Computed values

Q: What does DFT-PBEsol give for CaF2-type PtAl₂?
A: The K_0 is 138 GPa.

Q: What does DFT-r2SCAN give for Ni₂Zn₂Nb₂O₉ (P3̄c1)?
A: The magnetic moment per atom is 0.00 Bohr magnetons per atom.

Q: What does DFT-PBE give for ordered Hf₀.₇₅Zr₀.₂₅O₂ (Pmm2) (-1.2% (100) biaxial strain)?
A: The E_strain is 3.014 meV atom⁻¹ and the mean biaxial stress (tension positive) is -3.395 GPa.

Task: estimate the rigid-ion Morse (force field) result for ordered Mg₂Sn₀.₅Si₀.₅O₄ (P2/m) (3 GPa).
Answer: atomic volume 10.1 Å3/atom

Task: estimate the SCAN result for AsGaY2N4 (Pm).
Answer: theoretical minimum direct band gap 0.932 eV

Q: What does DFT-PBE give for BaZrSb₆ (C2/m) (-2.4% (001) biaxial strain)?
A: The cell length a is 14.90 Å, the cell parameter along the b axis is 4.202 Å, the lattice constant c is 9.726 Å, the density ρ is 6.279 g cm⁻³, the average nearest-neighbor distance ⟨d_NN⟩ is 2.979 Å and the shortest Sb–X distance (X in the first shell) is 2.880 Å.

As measured, unstrained SiO2 (P3221) has a volume of 12.55 Å³/atom (diffraction).
Task: estimate the DFT-r2SCAN result for SiO2 (Pccn) (+2% biaxial strain in the (100) plane).
Answer: atomic volume 13.9 Å3/atom

Task: estimate the Stillinger-Weber (force field) result for Cd2SSe (I212121) (+2% biaxial strain in the (001) plane).
Answer: atomic volume 26.9 Å3/atom

Task: estimate the DFT-PBEsol result for Li₂BiNbO₆ (R3) (+0.5% [0001] uniaxial strain).
Answer: theoretical minimum direct band gap 1.662 eV

Experimentally, SiC (P63mc) has an electron mass of 0.36 m_e (4H, 300 K).
Task: estimate the DFT-PBEsol result for 4H-SiC (P6₃mc).
Answer: electron effective mass m* 0.35 m_e

Task: estimate the DFT-r2SCAN result for AuNaTe₄ (P2/c) (8 GPa).
Answer: cell length a 8.850 Å, cell parameter along the b axis 4.218 Å, lattice constant c 9.920 Å, density ρ 7.691 g cm⁻³, average nearest-neighbor distance ⟨d_NN⟩ 2.694 Å and shortest Te–X distance (X in the first shell) 2.638 Å

Task: estimate the GFN1-xTB (tight binding) result for ZrGeSi₄N₈ (Pm) (under biaxial strain of -3.6% in the (001) plane, other dimensions fixed).
Answer: E_strain 34.34 meV atom⁻¹ and mean biaxial stress (tension positive) -13.66 GPa

Q: What does DFT-PBEsol give for BaHfO₂Cl₂ (P4mm)?
A: The formation energy per atom is -2.70 eV per atom.

Q: What does PET-OMat-S+D3(BJ) (machine-learned potential) give for MoSTe (R3m)?
A: The atomic volume is 20.1 Å3/atom.

Task: estimate the DFT-PBE result for PbBi (P4/mmm).
Answer: cell length a 3.533 Å, lattice constant c 5.172 Å, density ρ 10.70 g cm⁻³, average nearest-neighbor distance ⟨d_NN⟩ 3.533 Å and smallest separation between any lead atom and another atom 3.533 Å

Q: What does PBE+U give for CsFeTe₂O₆ (P6₃mc)?
A: The cell length a is 5.790 Å and the lattice constant c is 13.23 Å.